{"formula": "ordered Hf0.75Zr0.25O2", "sg": "Amm2", "case": "neutral O monovacancy (V_O) (site 4 of 6), 24-site supercell", "xc": "HSEsol", "calculated largest gap near E_F [eV]": 3.307, "calculated highest occupied to lowest unoccupied eigenvalue gap [eV]": 2.125}
{"formula": "Al4P3Sb", "sg": "R3m", "case": "Ge substituting for P (site 1 of 3), 1 in 12", "xc": "HSE", "calculated largest gap near E_F [eV]": 0.350, "calculated highest occupied to lowest unoccupied eigenvalue gap [eV]": 0.000, "maximum spin magnetic moment on a single atom [Bohr magnetons]": 0.130}
{"formula": "Sr4Ti3O10", "sg": "I4/mmm", "xc": "PBE+U", "calculated largest gap near E_F [eV]": 2.284, "calculated highest occupied to lowest unoccupied eigenvalue gap [eV]": 2.284, "experiment": "Sr4Ti3O10 (I4/mmm): band gap 3.39 eV (film, 49.3 nm, in the basal plane, ellipsometry and reflectivity)"}
{"formula": "AlN (aluminum nitride)", "sg": "Fm-3m", "xc": "PBE0+D3(BJ)-ATM", "calculated largest gap near E_F [eV]": 6.793, "calculated highest occupied to lowest unoccupied eigenvalue gap [eV]": 6.793, "experiment": "AlN (phase not stated): band gap 6.2 eV (298 K, second group's measurement, ±0.1 eV, optical absorption)"}
{"formula": "hexagonal germania", "case": "neutral O self-interstitial (O_i), 27-site supercell", "xc": "HSE06@PBE", "calculated largest gap near E_F [eV]": 4.382, "calculated highest occupied to lowest unoccupied eigenvalue gap [eV]": 4.382, "experiment": "undoped GeO2 (hexagonal, quartz type, P3121): band gap 6.6 eV"}
{"formula": "SrCu2O2", "sg": "Fddd", "case": "N on the O site (N_O), substitution level 1/12", "xc": "MS2", "calculated largest gap near E_F [eV]": 1.442, "calculated highest occupied to lowest unoccupied eigenvalue gap [eV]": 0.238, "experiment": "undoped SrCu2O2 (I41/amd): band gap 3.3 eV"}
{"formula": "kyanite (Al2SiO5)", "sg": "P-1", "case": "V substituting for Si (site 2 of 2), 1 in 4", "xc": "rSCAN", "calculated largest gap near E_F [eV]": 2.665, "calculated highest occupied to lowest unoccupied eigenvalue gap [eV]": 0.527, "experiment": "undoped Al2SiO5 (kyanite, P-1): band gap 9.4 eV (300 K, normal-incidence specular reflectance)"}
{"formula": "BN (boron nitride)", "sg": "P-6m2", "case": "C on the N site (C_N) (site 2 of 2), C doping level: 12.5%", "xc": "HSE06@PBE", "calculated largest gap near E_F [eV]": 2.487, "calculated highest occupied to lowest unoccupied eigenvalue gap [eV]": 1.350, "total spin moment per cell [Bohr magnetons]": 1, "maximum spin magnetic moment on a single atom [Bohr magnetons]": 0.180, "experiment": "undoped BN (P-6m2): optical gap 6.04 eV (deep-UV cryogenic micro-photoluminescence of the exciton)"}
{"formula": "ordered Hf0.5Zr0.5O2", "sg": "P2_1", "xc": "HSE06@PBE", "calculated largest gap near E_F [eV]": 5.619, "calculated highest occupied to lowest unoccupied eigenvalue gap [eV]": 5.619}
{"formula": "CrZrO3", "sg": "Pnma", "case": "N on the O site (N_O) (2-fold site), N doping level: 4.17%", "xc": "PBE+U", "remark": "not the ground state; doubtful", "calculated largest gap near E_F [eV]": 0.383}
{"formula": "ordered Ba0.75Ca0.25H2", "sg": "Pm-3m", "xc": "HSE", "calculated largest gap near E_F [eV]": 1.519, "calculated highest occupied to lowest unoccupied eigenvalue gap [eV]": 1.519}
{"formula": "Ga4TeSeS2", "sg": "R3m", "case": "neutral S antisite on the Se site (S_Se), 32-site supercell", "xc": "HSE06@PBE", "calculated largest gap near E_F [eV]": 0.964, "calculated highest occupied to lowest unoccupied eigenvalue gap [eV]": 0.964}
{"formula": "α-germanium(IV) nitride", "xc": "GGA-PBEsol", "calculated largest gap near E_F [eV]": 2.091, "calculated highest occupied to lowest unoccupied eigenvalue gap [eV]": 2.091}
{"formula": "GeS2 (germanium(IV) sulfide)", "sg": "P4_2/nmc", "case": "neutral Ge antisite on the S site (Ge_S), 24-site supercell", "xc": "revPBE+D3(BJ)", "calculated largest gap near E_F [eV]": 0.707, "calculated highest occupied to lowest unoccupied eigenvalue gap [eV]": 0.707, "experiment": "undoped GeS2 (phase not stated): band gap 3.4 eV"}
{"formula": "In6Al12CN17", "sg": "Cm", "xc": "r²SCAN", "calculated largest gap near E_F [eV]": 0.863}
{"formula": "Cd2Zn3S4Se", "sg": "Cm", "case": "neutral S monovacancy (V_S) (site 1 of 4), 30-site supercell", "xc": "HSE06@PBE", "calculated largest gap near E_F [eV]": 1.427, "calculated highest occupied to lowest unoccupied eigenvalue gap [eV]": 1.427}
{"formula": "MoTe2", "case": "sheet", "xc": "HSE06@PBE", "calculated largest gap near E_F [eV]": 1.703, "calculated highest occupied to lowest unoccupied eigenvalue gap [eV]": 1.703}
{"formula": "ordered Mg0.8Zn0.2O", "sg": "R-3m", "case": "Ag on the Mg site (Ag_Mg) (site 2 of 2), substitution level 1/16", "xc": "GGA-PBE", "calculated largest gap near E_F [eV]": 1.596, "calculated highest occupied to lowest unoccupied eigenvalue gap [eV]": 0.000}
{"formula": "ordered HfS1.5Se0.5", "sg": "P3m1", "xc": "r2SCAN+D3(BJ)", "calculated largest gap near E_F [eV]": 0.971, "calculated highest occupied to lowest unoccupied eigenvalue gap [eV]": 0.971}
{"formula": "In3Ga3Al2N8", "sg": "Cm", "case": "neutral Ga monovacancy (V_Ga) (site 2 of 3), 32-site supercell", "xc": "HSE", "remark": "doubtful", "calculated largest gap near E_F [eV]": 1.044}
{"formula": "ScGaAl2O6", "sg": "R3", "case": "neutral O monovacancy (V_O) (site 1 of 2), 40-site supercell", "xc": "rSCAN", "calculated largest gap near E_F [eV]": 2.445, "calculated highest occupied to lowest unoccupied eigenvalue gap [eV]": 2.369}
{"formula": "LaSi2TaO8", "sg": "I-4m2", "case": "Ge on the Si site (Ge_Si) (site 2 of 2), substitution level 1/6", "xc": "HSE06@PBE", "calculated largest gap near E_F [eV]": 4.745, "calculated highest occupied to lowest unoccupied eigenvalue gap [eV]": 4.745}
{"formula": "GaAlAs2", "sg": "Cm", "case": "Se substituting for As (site 1 of 4), under -0.8% of biaxial strain in the (100) plane ({0001} on the underlying hexagonal axes), 6.25% Se", "xc": "PBE+D3", "calculated largest gap near E_F [eV]": 0.663, "calculated highest occupied to lowest unoccupied eigenvalue gap [eV]": 0.000}
{"formula": "InGa3Al2P6", "sg": "P3m1", "xc": "GGA-PBEsol", "calculated largest gap near E_F [eV]": 0.962, "calculated highest occupied to lowest unoccupied eigenvalue gap [eV]": 0.962}
{"formula": "InCrO3", "sg": "R3c", "case": "Co on the Cr site (Co_Cr), substitution level 1/8", "xc": "GGA-PBEsol", "calculated largest gap near E_F [eV]": 0.446, "calculated highest occupied to lowest unoccupied eigenvalue gap [eV]": 0.446}
{"formula": "SrBaF4", "sg": "P4/mmm", "case": "neutral Ba-on-Sr antisite, 24-atom cell", "xc": "HSE06@PBE", "calculated largest gap near E_F [eV]": 8.603, "calculated highest occupied to lowest unoccupied eigenvalue gap [eV]": 8.603}
{"formula": "K4CdP2", "sg": "R-3m", "case": "neutral K monovacancy (V_K) (10-fold site), 28-site supercell", "xc": "LDA", "remark": "doubtful: the moment doesn't fit the electron count, so bands are partly filled on this k-mesh", "calculated largest gap near E_F [eV]": 0.864, "calculated highest occupied to lowest unoccupied eigenvalue gap [eV]": 0.000}
{"formula": "LaYO3 (lanthanum yttrium oxide)", "sg": "P-3m1", "xc": "HSE06@PBE", "calculated largest gap near E_F [eV]": 5.577, "calculated highest occupied to lowest unoccupied eigenvalue gap [eV]": 5.577}
{"formula": "SnSi7C8", "sg": "Pm", "xc": "PBE+D3(BJ)", "calculated largest gap near E_F [eV]": 1.545, "calculated highest occupied to lowest unoccupied eigenvalue gap [eV]": 1.545}
{"formula": "Y6ScInN8", "sg": "C2/m", "case": "Ba on the Y site (Ba_Y) (site 2 of 3), substitution level 1/12", "xc": "r²SCAN", "remark": "doubtful: the moment doesn't fit the electron count, so bands are partly filled on this k-mesh", "calculated largest gap near E_F [eV]": 0.845, "calculated highest occupied to lowest unoccupied eigenvalue gap [eV]": 0.000}
{"formula": "ordered Cd0.75Zn0.25Se", "sg": "P3m1", "case": "Ag on the Cd site (Ag_Cd) (site 1 of 3), substitution level 1/12", "xc": "GGA-PBE", "calculated largest gap near E_F [eV]": 0.533, "calculated highest occupied to lowest unoccupied eigenvalue gap [eV]": 0.000}
{"formula": "olivine-type Mn2SiS4", "sg": "Pnma", "xc": "r2SCANh", "remark": "not the ground state", "calculated largest gap near E_F [eV]": 1.878, "calculated highest occupied to lowest unoccupied eigenvalue gap [eV]": 1.878, "maximum spin magnetic moment on a single atom [Bohr magnetons]": 4.496}